Computed values

| formula | space group | theory | atomic volume [Å^3/atom] | measured |
|---|---|---|---|---|
| β-Nb2N | - | PET-OMAD-S (machine-learned potential) | 13.2 | - |
| corundum-type Ti2O3 | R-3c | MACE-MPA-0 (machine-learned potential) | 10.6 | volume 10.53 Å³/atom (diffraction) |
| α-GeSe | Pnma | LDA | 21.8 | volume 22.57 Å³/atom (diffraction) |
| TiZrN2 | R-3m | LDA | 10.3 | - |
| Cr4FeCoB4 | P4/m | PBE | 8.8 | - |
| fcc Ru | - | PBEsol | 13.4 | Ru (P63/mmc): volume 13.55 Å³/atom (diffraction) |
| FeNi3 | I4/mmm | EAM (force field) | 11.1 | FeNi3 (Pm-3m): volume 11.14 Å³/atom (diffraction) |
| Ni3Ir | R-3m | PET-OMat-S (machine-learned potential) | 12.1 | - |
| Pb2Pd | I4/mcm | PBE | 24.4 | volume 22.95 Å³/atom (diffraction) |
| ZnCuO2 | Pmma | PBEsol | 13.6 | - |
| AlInSc2N4 | Pmm2 | MACE-MPA-0 (machine-learned potential) | 11.1 | - |
| B1 LaN | - | PBE | 18.7 | volume 18.30 Å³/atom (diffraction) |
| chalcopyrite MgSiAs2 | I-42d | r2SCAN | 23.4 | - |
| Cd4S3Te | Amm2 | PBE | 28.5 | - |
| NaBi | P4/mmm | PBE | 29.5 | - |
| Al2NP | R3m | PBEsol | 15.0 | - |
| CdBeSSe | R3m | PET-OMat-S+D3(BJ) (machine-learned potential) | 20.7 | - |
| Nb4LiK3O12 | R3m | LDA | 12.4 | - |
| ZnSiN2 | R-3m | PBE | 8.8 | - |
| MnP-type CrP | Pnma | PBEsol | 11.7 | volume 12.47 Å³/atom (diffraction) |
| PbAu2Ca2 | P4/mbm | PBE | 25.8 | volume 24.72 Å³/atom (293 K, diffraction) |
| Si3C5 | P-43m | GFN1-xTB (tight binding) | 9.7 | - |
| Na3Ag5Se4 | P-43m | PBE | 23.2 | - |
| ZrB12 | Fm-3m | LDA | 7.5 | volume 7.82 Å³/atom (293 K, diffraction) |
| Pb2SnS2Se | P3m1 | PBE | 27.3 | - |
| tetragonal zircon VBiO4 | - | PBE+U | 15.2 | volume 14.63 Å³/atom (diffraction) |
| SnPb2Se3 | Immm | r2SCAN | 28.8 | - |
| BAs | P6_3/mmc | LDA | 17.5 | BAs (F-43m): volume 13.63 Å³/atom (diffraction) |
| NbZr2AlO8 | I-4 | SevenNet-l3i5 (machine-learned potential) | 11.1 | - |
| CoFeB | Ima2 | PBEsol | 8.6 | - |
| AuHO2 | Pmn2_1 | rVV10 | 11.9 | - |
| Ge2BiSbTe4Se | Cm | PET-MAD-S 1.6 (machine-learned potential) | 31.8 | - |